DFT results

Within DFT (r2SCAN), Sc2Zr2SbAs in I4mm is found to have a volume of 21.5 Å³ per atom.

Within r²SCAN+rVV10, RbKSr2Bi2 in P4mm is found to have a volume of 46.0 Å³ per atom.

C6H6Cl2CuN4 in P21 was studied in r²SCAN+rVV10, where its volume equals 11.0 Å³ per atom. Experimentally, C6H6Cl2CuN4 (P21) has a volume of 11.55 Å³/atom (298 K, diffraction).

ThNiSn in F-43m was studied in DFT (r2SCAN), where its volume equals 23.5 Å³ per atom. Experimentally, it has a volume of 23.35 Å³/atom (diffraction).

SrTe3 in P4/mmm was studied in r²SCAN+rVV10, where its volume equals 34.7 Å³ per atom.

KCuCl2F in I4/mcm was studied in DFT (r2SCAN), where its volume equals 20.1 Å³ per atom.

LaNiSb in F-43m was studied in DFT (r2SCAN), where its volume equals 24.0 Å³ per atom.

SrAl in Pmmn was studied in DFT (r2SCAN), where its volume equals 30.3 Å³ per atom.